First-principles data

orthorhombic RbH₂I in Pmmn, #59, same cell size and shape as CsH₂I by HSE06+D3 → calculated band gap 5.21 eV
rhombohedral Ti₇VC₄ in R3m, #160 by r2SCAN → calculated band gap 0.00 eV
tetragonal ZrO₂ in P4₂/nmc, #137, [001] axis strained uniaxially by +1% by MS-B86bl → volume 11.6 Å³/atom [experiment: unstrained ZrO2 (P42/nmc): volume 11.13 Å³/atom (diffraction)]
rhombohedral In₂BiSe in R3̄m, #166, same cell size and shape as In₂BiTe by LDA → lowest optical phonon at the zone centre (negative if imaginary) 55.78 cm⁻¹
tetragonal PdPt₅Cu₂ in I4/mmm, #139 by HSE06 → highest zone-centre vibration of the computed cell 235.5 cm⁻¹, energy of mixing from Pd3Cu and Pt3Cu in the Pm-3m structure -0.291 meV/atom
cubic Cd₃PbS₄ in Pm3̄m, #221 by LDA → calculated band gap 0.00 eV
CaAgZnAl2 in Imm2, on the lattice of SrAgZnAl2 by AM05 → calculated band gap 0.00 eV
monoclinic CsInI₂ in C2/c, #15 by PBEsol → transverse speed of sound in a polycrystal 0.783 km/s, elastic Debye temperature 71.81 K
triclinic SbBr₃ in P1̄, #2, under 1 GPa pressure by GW (G₀W₀@HSE06) → calculated band gap 3.25 eV
CuPt-ordered In₀.₅Ga₀.₅P in R3m, #160 by r2SCAN → formation energy -0.40 eV/atom
tetragonal Ag₂Au in I4/mmm, #139, biaxially strained by +3% in the (001) plane by HLE17 → density of states within about 0.2 eV of the Fermi level 0.236 states/eV per atom, mean Fermi velocity 12.67 10⁵ m/s
tetragonal AgAlSnTe₄ in I4̄, #82 by BEEF-vdW → volume 35.5 Å³/atom